Computed values

Compound  Symmetry  experimental value  Method  Remark  Heat of formation [eV/atom]
ordered HfSnS2.5Se1.5  Pm  -  rev-vdW-DF2  -  -0.96
BaZrO3  I4/mcm  BaZrO3 (Pm-3m): formation enthalpy -1780 kJ/mol (298 K, Barin's thermochemical tables)  rSCAN  doubtful: it includes the strain energy of another functional's geometry  -3.60